DFT results

Task: estimate the r²SCAN result for Au2RhRu (space group I-4m2) (remark: without LO-TO splitting).
Answer: top zone-centre optical mode 194 cm^-1

Task: estimate the HSE result for ScSi2 (space group Cmcm) (on the lattice of ScGe2).
Answer: calculated band gap Eg 0.00 eV

Task: estimate the r²SCAN result for HgCdTe2 (space group P-4m2) (remark: doubtful).
Answer: lattice thermal conductivity κL along c at 300 K 1.263 W/m·K

Task: estimate the vdW-DF3-opt2 result for In2AgNaS4 (space group I-4).
Answer: heat of formation -0.72 eV per atom

Task: estimate the r²SCAN result for Ga3AlPAs3 (space group Pmm2) (-3% biaxial strain in the (001) plane).
Answer: static dielectric constant 11.8

Task: estimate the r²SCAN result for Ge3C (space group R-3m).
Answer: mean atomic volume 17.3 Å^3/atom

Q: What does GGA-PBEsol give for MoV3 (space group P4/mmm)?
A: The lowest Γ-point phonon frequency excluding acoustic modes (imaginary reported as negative) is 207.8 cm^-1, the ρph(300 K) in the ab plane is 18.60 μΩ cm, the phonon-induced electrical resistivity in the c direction at 300 K is 17.95 μΩ cm, the electron-phonon mass enhancement parameter λ is 1.015 and the electron mean free path λ (300 K) is 2.821 nm.

Q: What does r2SCAN+SOC give for NiIrScMg (space group F-43m) (on the lattice of MgScIrRh)?
A: The mean density of states in a window of roughly ±0.2 eV centred on EF is 0.339 states/eV per atom, the maximum atom-resolved spin moment is 0.377 Bohr magnetons and the maximum absolute m_orb over all atomic sites is 0.016 Bohr magnetons.

Q: What does vdW-DF3-opt2 give for SnGaYMg (space group Pmmm)?
A: The mean density of states in a window of roughly ±0.2 eV centred on EF is 0.415 states/eV per atom and the Fermi velocity averaged over the Fermi surface is 6.760 10⁵ m/s.

Task: estimate the AM05 result for CdAl2Se4 (space group I-42m).
Answer: calculated minimum direct band gap 1.777 eV
Measurements on CdAl2Se4 (I-4) find a band gap of 3.08 eV (13 K, optical energy gap).

Q: What does HSEsol give for Zr2V3Ir (space group R-3m)?
A: The mean density of states in a window of roughly ±0.2 eV centred on EF is 0.298 states/eV per atom.

Task: estimate the AM05 result for FeB4 (space group Immm).
Answer: mean density of states in a window of roughly ±0.2 eV centred on EF 0.197 states/eV per atom

Task: estimate the SG4 result for PbCdAg2Te4 (space group I-42m).
Answer: mean atomic volume 33.6 Å^3/atom

Task: estimate the HSE result for HgLaAsO (space group P4/nmm).
Answer: heat of formation -1.77 eV per atom

Task: estimate the GGA-PBEsol result for Ba2LaNbO6 (space group C2/m).
Answer: lowest Γ-point phonon frequency excluding acoustic modes (imaginary reported as negative) 64.23 cm^-1

Q: What does GGA-PBEsol give for CoNbTa (space group Fmmm)?
A: The lowest Γ-point phonon frequency excluding acoustic modes (imaginary reported as negative) is 111.3 cm^-1, the electron-phonon mass enhancement parameter λ is 0.454 and the electron mean free path λ (300 K) is 3.426 nm.